Task: estimate the r²SCAN+D3(BJ)-ATM result for Ti₃F₆Br₄Cl₂ (C2/m, monoclinic).
Answer: heat of formation -2.61 eV atom⁻¹

Q: What does DFT-PBEsol give for MgCdIn₄O₈ (F4̄3m, cubic) (remark: doubtful)?
A: The harmonic average of the effective mass of holes over crystal directions is 7.644 m_e.

Q: What does DFT-PBEsol give for Ta2O5 (Cmmm)?
A: The average volume per atom is 13.6 Å³/atom.
Measurements on Ta2O5 (Pmmm) find a volume of 12.73 Å³/atom (diffraction).

Task: estimate the HSE06@PBE result for chalcopyrite zinc germanium phosphide.
Answer: calculated band gap 1.91 eV
As measured, ZnGeP2 (I-42d) has a band gap of 2.2 eV (chalcopyrite, 298 K).

Q: What does hybrid DFT (HSE06) give for a neutral Bi self-interstitial in sodium hexafluorobismuthate (Fm3̄m, cubic) (32-atom cell)?
A: The calculated largest spacing between adjacent energy levels near the Fermi level is 3.355 eV and the largest local spin magnetic moment μ_spin is 0.052 μ_B.

Task: estimate the DFT-PBE result for zircon-type calcium chromate (remark: doubtful).
Answer: harmonic average of the effective mass of holes over crystal directions 4.973 m_e

Q: What does DFT (r2SCAN) give for a C-on-N substitution (site 4 of 4) in alpha-silicon nitride (1 in 16) (remark: doubtful)?
A: The substitution energy is 3.87 eV.

Task: estimate the DFT-PBEsol result for a neutral missing C atom (next to 3 Hf and 1 Si) in HfSiC₂ (Cmc2₁, orthorhombic) (under +1.5% of biaxial strain in the (10-10) plane (on the ordered crystal's own axes), 32-atom cell, from the pure elements).
Answer: formation enthalpy 1.25 eV

Q: What does WC give for a neutral H interstitial defect in ditungsten boride (I4/mcm, tetragonal) (under -2% of biaxial strain in the (001) plane, 24-atom cell, B-rich) (remark: doubtful: it includes the strain energy of another functional's geometry)?
A: The formation enthalpy is 0.53 eV.

Task: estimate the DFT-PBE result for thallium magnesium chloride (P6₃/mmc, hexagonal).
Answer: calculated band gap 4.40 eV

Q: What does DFT-PBE give for a neutral missing In atom in CuPt-ordered In₀.₅Ga₀.₅P (under +1.5% of biaxial strain in the (0001) plane ({111} on the underlying cubic axes), 28-atom cell)?
A: The average outward relaxation of the first-neighbor shell around the defect is -0.211 angstrom and the largest displacement magnitude among host-lattice atoms is 0.320 angstrom.

Task: estimate the SevenNet-0 (machine-learned potential) result for Cu₂IrOsO₆ (R3̄, rhombohedral).
Answer: average volume per atom 10.7 Å³/atom

Q: What does DFT (r2SCAN) give for CrTaN₂ (Cm, monoclinic) (remark: not the ground state; doubtful: it includes the strain energy of another functional's geometry)?
A: The heat of formation is -0.65 eV atom⁻¹.

Task: estimate the DFT-PBE result for ordered Cd₀.₅Zn₀.₅Te(112̄0) surface (P3m1, trigonal) (4.5 Å film).
Answer: electron affinity (EA) 3.21 eV

Task: estimate the HSE06@PBE result for ordered In₀.₅Ga₀.₅N(112̄0) surface (P3m1, trigonal) (5.0 Å film).
Answer: VBM depth below vacuum 6.12 eV

Q: What does DFT-PBEsol give for CdAl(101̄0) surface (R3̄m, rhombohedral) (4.3 Å film)?
A: The ⟨dNN⟩ is 2.837 angstrom, the geometric slab thickness excluding atomic radii is 4.679 angstrom and the smallest interatomic separation is 2.801 angstrom.

Q: What does DFT (LDA) give for a two-dimensional structure of MoReSe₄ (Pmma, orthorhombic) (1 layer)?
A: The workfunction is 4.60 eV.

Task: estimate the HSE06@PBE result for ordered Sn₀.₅Si₀.₅O₂(100) surface (Pmn2₁, orthorhombic) (4.4 Å film).
Answer: calculated band gap 1.39 eV

Q: What does DFT-PBEsol give for ordered Sc₀.₅Al₀.₅N(110) surface (P4/mmm, tetragonal) (6.4 Å film)?
A: The surface energy per unit area is 1.20 J m-2.

Q: What does DFT (r2SCAN) give for the (100) surface of In2GaAs2Sb (Imm2) (6.5 Å film)?
A: The surface energy per unit area is 0.59 J m-2.

Q: What does DFT-PBEsol give for Mg₂ZnO₃(001) surface (Immm, orthorhombic) (4.5 Å film)?
A: The electron affinity (EA) is 3.59 eV.

Q: What does DFT-PBEsol give for the (110) surface of TiNiSi (F-43m) (9.8 Å film)?
A: The surface energy per unit area is 2.62 J m-2.

Q: What does DFT-PBE give for Zr substituting for Ta in HfTa2NbC4 (Cmmm) (12.5% Zr)?
A: The lattice parameter along the a axis is 6.411 angstrom, the b-axis length is 9.061 angstrom, the c is 3.199 angstrom, the average of the 6 shortest interatomic distances from the doping site is 2.310 angstrom and the volumetric strain based on volume per atom is 0.920 %.

Q: What does DFT-PBE give for ordered Zn₀.₂₅Cd₀.₇₅O (Pm3̄m, cubic) (remark: doubtful)?
A: The near-Fermi-level density of states (DOS, window half-width ≈ 0.4 eV) is 0.049 states/eV per atom.